Computed values

PBEsol run on monoclinic Mg2CdZnO4 in C2/m finished: arithmetic mean of the Voigt and Reuss shear moduli = 78.84 GPa, Young's modulus (Voigt–Reuss–Hill average) = 202.9 GPa, frequency of the highest optical mode at Γ in the computed cell = 592.0 1/cm, total energy with respect to the P4/mmm-ordered phase = -32.61 meV atom⁻¹
PET-MAD-S 1.6 (machine-learned potential) run on SiGe in P3m1 finished: arithmetic mean of the Voigt and Reuss shear moduli = 47.70 GPa, Young's modulus (Voigt–Reuss–Hill average) = 118.8 GPa, second-order elastic constant C11 = 146.4 GPa, second-order elastic constant C12 = 50.26 GPa, second-order elastic constant C13 = 35.14 GPa, second-order elastic constant C33 = 164.2 GPa
PBE+D3(BJ) run on trigonal Ti2S3Se in P3m1, fixed Hf2S3Se cell finished: arithmetic mean of the Voigt and Reuss shear moduli = 16.87 GPa, Young's modulus (Voigt–Reuss–Hill average) = 35.49 GPa, second-order elastic constant C11 = 81.85 GPa, second-order elastic constant C12 = 6.15 GPa, second-order elastic constant C13 = -2.19 GPa, second-order elastic constant C33 = 9.01 GPa
PET-MAD-S 1.6+D3(BJ) (machine-learned potential) run on monoclinic InTe in C2/m (remark: doubtful: it relaxed to a cell whose proportions differ from the given one's by over 8%) finished: arithmetic mean of the Voigt and Reuss shear moduli = 14.32 GPa, Young's modulus (Voigt–Reuss–Hill average) = 35.75 GPa, Voigt-Reuss-Hill Poisson ratio ν_VRH = 0.248
Stillinger-Weber (force field) run on trigonal CdHgSeTe in P3m1 finished: arithmetic mean of the Voigt and Reuss shear moduli = 19.84 GPa, Young's modulus (Voigt–Reuss–Hill average) = 52.17 GPa, second-order elastic constant C11 = 74.70 GPa, second-order elastic constant C12 = 34.51 GPa, second-order elastic constant C13 = 31.24 GPa, second-order elastic constant C33 = 78.87 GPa
PET-OMat-S (machine-learned potential) run on hexagonal Li8TiO6 in P6_3cm finished: arithmetic mean of the Voigt and Reuss shear moduli = 47.97 GPa, Young's modulus (Voigt–Reuss–Hill average) = 117.8 GPa, second-order elastic constant C11 = 131.2 GPa, second-order elastic constant C12 = 45.15 GPa, second-order elastic constant C13 = 43.80 GPa, second-order elastic constant C33 = 123.4 GPa
MACE-MPA-0 (machine-learned potential) run on K2TeCl6 in Fm-3m, on the lattice of Tl2TeCl6 finished: arithmetic mean of the Voigt and Reuss shear moduli = 3.83 GPa, Young's modulus (Voigt–Reuss–Hill average) = 10.19 GPa, second-order elastic constant C11 = 13.19 GPa, second-order elastic constant C12 = 8.48 GPa, second-order elastic constant C44 = 5.30 GPa, Voigt-Reuss-Hill Poisson ratio ν_VRH = 0.331
SevenNet-0 (machine-learned potential) run on MoCoSi in F-43m finished: arithmetic mean of the Voigt and Reuss shear moduli = 24.65 GPa, Young's modulus (Voigt–Reuss–Hill average) = 70.79 GPa, second-order elastic constant C11 = 243.2 GPa, second-order elastic constant C12 = 153.6 GPa, second-order elastic constant C44 = 16.14 GPa, Voigt-Reuss-Hill Poisson ratio ν_VRH = 0.436
SevenNet-0 (machine-learned potential) run on tetragonal NiCuAl2 in P4/mmm (remark: doubtful: it relaxed to a cell whose proportions differ from the given one's by over 8%) finished: arithmetic mean of the Voigt and Reuss shear moduli = 25.54 GPa, Young's modulus (Voigt–Reuss–Hill average) = 72.53 GPa, second-order elastic constant C11 = 216.7 GPa, second-order elastic constant C12 = 122.6 GPa, second-order elastic constant C13 = 138.2 GPa, second-order elastic constant C33 = 151.5 GPa
PBEsol run on cubic HfSiO4 in F-43m finished: arithmetic mean of the Voigt and Reuss shear moduli = 22.20 GPa, Young's modulus (Voigt–Reuss–Hill average) = 62.49 GPa, second-order elastic constant C11 = 132.4 GPa, second-order elastic constant C12 = 103.0 GPa, second-order elastic constant C44 = 29.24 GPa [measured: HfSiO4 (I41/amd): Young's modulus = 297 GPa (powder, nanoindentation)]
SevenNet-0 (machine-learned potential) run on tetragonal LiAu6Cd in P4/mmm finished: arithmetic mean of the Voigt and Reuss shear moduli = 7.75 GPa, Young's modulus (Voigt–Reuss–Hill average) = 22.67 GPa, second-order elastic constant C11 = 123.5 GPa, second-order elastic constant C12 = 99.94 GPa, second-order elastic constant C13 = 95.55 GPa, second-order elastic constant C33 = 109.4 GPa
PET-MAD-S 1.6+D3(BJ) (machine-learned potential) run on hexagonal HfSiC2 in P6_3mc finished: arithmetic mean of the Voigt and Reuss shear moduli = 77.01 GPa, Young's modulus (Voigt–Reuss–Hill average) = 200.2 GPa, second-order elastic constant C11 = 288.0 GPa, second-order elastic constant C12 = 99.25 GPa, second-order elastic constant C13 = 108.3 GPa, second-order elastic constant C33 = 290.7 GPa
MACE-MPA-0 (machine-learned potential) run on Sn2Pb3Ge5 in I-4m2 finished: arithmetic mean of the Voigt and Reuss shear moduli = 13.69 GPa, Young's modulus (Voigt–Reuss–Hill average) = 36.38 GPa, second-order elastic constant C11 = 57.50 GPa, second-order elastic constant C12 = 19.66 GPa, second-order elastic constant C13 = 29.20 GPa, second-order elastic constant C33 = 47.48 GPa
PET-MAD-S 1.6 (machine-learned potential) run on Ti3HfCN3 in R3m finished: arithmetic mean of the Voigt and Reuss shear moduli = 155.2 GPa, Young's modulus (Voigt–Reuss–Hill average) = 381.5 GPa, second-order elastic constant C11 = 428.1 GPa, second-order elastic constant C12 = 119.6 GPa, second-order elastic constant C13 = 153.9 GPa, second-order elastic constant C33 = 402.5 GPa
Stillinger-Weber (force field) run on monoclinic Cd3HgZn2Se6 in Cm finished: arithmetic mean of the Voigt and Reuss shear moduli = 28.61 GPa, Young's modulus (Voigt–Reuss–Hill average) = 73.69 GPa, Voigt-Reuss-Hill Poisson ratio ν_VRH = 0.288, longitudinal wave velocity of the polycrystalline aggregate = 3.976 km/s, v_t (polycrystal) = 2.170 km/s, Debye temperature derived from elastic moduli = 243.2 K
PET-OMat-S (machine-learned potential) run on monoclinic Sn2C3Si3 in Cm finished: arithmetic mean of the Voigt and Reuss shear moduli = 69.58 GPa, Young's modulus (Voigt–Reuss–Hill average) = 174.1 GPa, Voigt-Reuss-Hill Poisson ratio ν_VRH = 0.251, longitudinal wave velocity of the polycrystalline aggregate = 6.622 km/s, v_t (polycrystal) = 3.817 km/s, Debye temperature derived from elastic moduli = 505.6 K